DFT results

monoclinic Cu4ScInAl2S4Se4 (No. 5) (+1% biaxial strain in the (100) plane) was studied in r²SCAN, where its lattice parameter a equals 7.789 angstrom, its length of lattice vector b equals 11.26 angstrom, its c-axis lattice parameter equals 7.834 angstrom, its ρ equals 4.409 g/cc, its average nearest-neighbor distance ⟨d_NN⟩ equals 2.345 angstrom and its smallest first-neighbour distance of aluminum equals 2.285 angstrom.
Within rev-vdW-DF2, monoclinic HfTa4C3N (No. 8) (+1% uniaxial strain along [100]) is found to have a calculated bandgap of 0.00 eV.
Within MACE-MPA-0 (machine-learned potential), CaLa2SnO6 (R-3) is found to have a formation enthalpy of -2.99 eV/atom.
C6Cl2N2S4 (P21/c) (+2.4% biaxial strain in the (001) plane) was studied in LDA (remark: doubtful), where its electron effective mass m* equals 1.98 m₀.
orthorhombic Hg2PbTe3 (No. 36) was studied in PET-MAD-S 1.6+D3(BJ) (machine-learned potential), where its formation enthalpy equals -0.20 eV/atom.
rock-salt InAs (at 4 GPa) was studied in SevenNet-0 (machine-learned potential), where its atomic volume equals 22.4 Å³ per atom. As measured, InAs (F-43m) at ambient pressure has a volume of 27.79 Å³/atom (diffraction).
tetragonal Al3N2As (No. 119) was studied in r²SCAN, where its atomic volume equals 13.7 Å³ per atom.
Within PBEsol, rhombohedral In5Ga2As2Sb5 (No. 160) is found to have a formation enthalpy of -0.10 eV/atom.
Within LDA, InSbS2 (R3m) (+0.75% biaxial strain in the (0001) plane) (remark: doubtful) is found to have an electron effective mass m* of 0.26 m₀.
elpasolite Cs2NaInBr6 was studied in HSE06, where its calculated bandgap equals 3.11 eV.
Cu5Al6 (Immm) was studied in r²SCAN, where its formation enthalpy equals -0.18 eV/atom.
gamma-TiAl (P4/mmm) was studied in v2-sregTM, where its average DOS within approximately ±0.2 eV of the Fermi level equals 0.869 states/eV per atom and its ⟨v_F⟩ equals 3.779 10⁵ m/s.
Within AM05, cubic VF3 (No. 221) (spins up-up-down-down) is found to have a magnetic moment per atom of 0.00 Bohr magnetons per atom.
orthorhombic MgSnO2 (No. 59) was studied in HSE06@PBE, where its calculated E_g (direct) equals 2.818 eV.
Within PBEsol+DMFT, rhombohedral Mg2NiPdO6 (No. 146) is found to have a largest persistent d-electron local moment in the paramagnet of 0.000 μ_B and a largest equal-time local magnetic moment of any d shell of 1.172 μ_B.
orthorhombic Sc4SnSe3 (No. 65) (-0.75% biaxial strain in the (010) plane) was studied in PBEsol, where its average DOS within approximately ±0.2 eV of the Fermi level equals 0.460 states/eV per atom, its strain-induced change in total energy equals 1.599 meV per atom and its mean in-plane stress (negative in compression) equals -1.676 GPa.
hexagonal CoCu (No. 187) (at 2 GPa) was studied in LDA (remark: doubtful: it includes the strain energy of another functional's geometry), where its enthalpy relative to the P3m1 phase equals 103.2 meV per atom.
Within r2SCAN+rVV10, cotunnite-type SnCl2 (No. 62) (started as Pnma) is found to have a formation enthalpy of -1.20 eV/atom. Measurements on it find a formation enthalpy of -325.1 kJ/mol (298 K, tabulated standard enthalpy of formation).
trigonal HfNbS3Te (No. 156) was studied in r2SCAN+rVV10, where its lattice parameter a equals 3.571 angstrom, its c-axis lattice parameter equals 12.29 angstrom, its ρ equals 6.059 g/cc, its average nearest-neighbor distance ⟨d_NN⟩ equals 2.564 angstrom, its smallest first-neighbour distance of hafnium equals 2.487 angstrom and its maximum first-shell Hf–neighbour separation r_max equals 2.487 angstrom.
Within SevenNet-0 (machine-learned potential), tetragonal RuCo2NiAl4 (No. 123) is found to have a formation enthalpy of -0.67 eV/atom.
O1-NiO2 (No. 164) (+0.8% uniaxial strain along [1-100]) was studied in optB88-vdW (remark: doubtful: it relaxed to a cell whose proportions differ from the given one's by over 8%), where its atomic volume equals 10.0 Å³ per atom.
hexagonal U2NiZnSn2 (No. 187) (+1% biaxial strain in the (0001) plane) was studied in vdW-DF-cx, where its average DOS within approximately ±0.2 eV of the Fermi level equals 1.384 states/eV per atom, its DOS spin polarization near E_F equals 29.15 % and its largest on-site spin moment equals 2.347 μ_B.
Eu (P63/mmc) was studied in HSE12s, where its magnetic moment per atom equals 7.45 Bohr magnetons per atom.
Within LDA, Mg3HgS2Se2 (R3m) is found to have a calculated bandgap of 1.25 eV.